{"compound": "SrCdGeSe4", "space_group": "Ama2", "expt.": "band gap 1.9 eV (orthorhombic)", "method": "HSE06 hybrid DFT", "theoretical band gap [eV]": 2.45}
{"compound": "Sr2SnO4", "space_group": "P42/ncm", "system": "+3.6% biaxial strain in the (001) plane", "expt.": "unstrained Sr2SnO4 (Cmce): optical gap 4.6 eV (roughly, at an unstated temperature, by optical absorption)", "method": "OFR2", "theoretical band gap [eV]": 2.64}
{"compound": "HfWO5", "space_group": "C2/m", "system": "+1% [001] uniaxial strain", "method": "r2SCAN meta-GGA", "theoretical band gap [eV]": 2.29}
{"compound": "semseyite (Pb9Sb8S21)", "system": "strained +2.25% in shear between [100] and [010]", "expt.": "unstrained Pb9Sb8S21 (semseyite, C2/c): band gap 1.5 eV", "method": "DD-RSH-CAM", "theoretical band gap [eV]": 2.17}
{"compound": "Mn2Fe3Pd2Ni3", "space_group": "P4/mmm", "method": "HISS", "theoretical band gap [eV]": 0.00}
{"compound": "Ca2BiTaO6", "space_group": "Amm2", "method": "rSCAN", "theoretical band gap [eV]": 3.46}
{"compound": "Pt6GaGe", "space_group": "I-42m", "system": "-0.8% biaxial strain in the (001) plane", "method": "r2SCAN meta-GGA", "theoretical band gap [eV]": 0.00}
{"compound": "SbS3", "space_group": "P-1", "system": "in the unit cell of VS3", "method": "HSE12s", "theoretical band gap [eV]": 0.00}
{"compound": "MgPb2SnS4", "space_group": "C2/m", "method": "LC-ωPBE", "remark": "doubtful: the step to a band edge, which was taken from another method's bands, may not hold here", "theoretical band gap [eV]": 4.55}
{"compound": "CoPt6Sn", "space_group": "P4/mmm", "system": "+2% biaxial strain in the (001) plane", "method": "PBEsol+DMFT", "theoretical band gap [eV]": 0.00}
{"compound": "MgCdZn4Te6", "space_group": "P3m1", "method": "PBE0-1/3", "theoretical band gap [eV]": 3.07}
{"compound": "Sr2CdGeN", "space_group": "P2_1/m", "method": "HSE12s", "theoretical band gap [eV]": 0.00}